Q: What does MACE-MPA-0 (machine-learned potential) give for MnFeCo2Ni4 (Pmm2)?
A: The atomic volume is 11.3 A^3/atom.

Task: estimate the GGA-PBE result for Ni3In2S2 (R-3m).
Answer: density of states N(E) averaged over approximately EF ± 0.2 eV 0.504 states/eV per atom

Task: estimate the MACE-MPA-0 (machine-learned potential) result for ScInGa2O6 (#146).
Answer: E_form -2.31 eV per atom

Q: What does GGA-PBE give for Rb2HfF6 (P-3m1)?
A: The static εr is 9.6.

Task: estimate the PET-MAD-S 1.6 (machine-learned potential) result for RuRh (#12) (under biaxial strain of -1.6% in the (100) plane).
Answer: atomic volume 13.2 A^3/atom

Task: estimate the GGA-PBEsol result for Mo7Ru (#229).
Answer: volumetric mass density 10.62 g/cm^3, average nearest-neighbour interatomic distance 2.697 angstrom, lattice parameter a 6.228 angstrom and ⟨d⟩ from the Mo site to its 8 NNs 2.697 angstrom

Q: What does r²SCAN give for rock-salt NbN?
A: The density of states N(E) averaged over approximately EF ± 0.2 eV is 0.448 states/eV per atom.

Q: What does SevenNet-0 (machine-learned potential) give for MnGa2Se4 (I-42m) (-0.8% biaxial strain in the (001) plane)?
A: The atomic volume is 25.4 A^3/atom.
Experiment gives unstrained MnGa2Se4 (I-4) a volume of 24.76 Å³/atom (diffraction).

Task: estimate the SevenNet-l3i5 (machine-learned potential) result for Co2HfGa2 (#139) (under uniaxial strain of +2% in the [001] direction).
Answer: strain energy 0.990 meV/atom and axial stress under uniaxial loading (tensile positive) 1.143 GPa

Q: What does GGA-PBEsol give for alpha-NaFeO2 (R-3m) (remark: not the ground state)?
A: The volumetric mass density is 4.384 g/cm^3, the average nearest-neighbour interatomic distance is 2.126 angstrom, the lattice parameter a is 3.005 angstrom, the length of lattice vector c is 16.11 angstrom and the ⟨d⟩ from the Fe site to its 6 NNs is 2.050 angstrom.
As measured, it has a = 3.027, c = 16.12 Å (α). As measured, NaFeO2 (phase not stated) has a density of 4.05 g/cm³.

Q: What does MS2 give for CdPb4S5 (#187) (remark: doubtful: it includes the strain energy of another functional's geometry)?
A: The E_form is -0.39 eV per atom.

Task: estimate the LDA result for Mo3ReS5Se3 (#156) (under biaxial strain of -1.6% in the (0001) plane).
Answer: calculated band gap 0.00 eV